Computed values

Formula	Space group	experiment	Functional	Average volume per atom [Å^3/atom]
Ba2Au3	R-3m	-	HSE06	33
AgIO3	R3m	AgIO3 (Pca21): volume = 15.94 Å³/atom (diffraction)	r2SCAN+D4	17